Compound; Symmetry; Method; Volume [Å³ per atom]; measured
ordered Na0.75Li0.25O; Cm; HSE06; 13; -
zinc oxide; Pnma; MACE-MPA-0 (machine-learned potential); 13; ZnO (P63mc): volume = 11.90 Å³/atom (298 K, diffraction)
TiMo; Pmmn; EAM (force field); 17; -
Ag3Au5Sn; Imm2; HSE06; 18; -
AgBiSb2Te4; I4/mmm; HSE06; 30; -
Cs4CuBr3; Cmmm; PBEsol; 47; -
rock-salt scandium phosphide; -; r2SCAN-L; 19; volume = 18.74 Å³/atom (diffraction)
Sr2TeH2; C2/m; r²SCAN; 23; -
Bi2SSeTe; P21/m; r2SCAN+D3(BJ); 31; -
Ti2Au2AlTl; P-4m2; PBEsol; 20; -
AgCuSb; I4/mmm; r²SCAN; 19; -
La2Cu3Si; P63/mmc; PET-MAD-S 1.6 (machine-learned potential); 18; -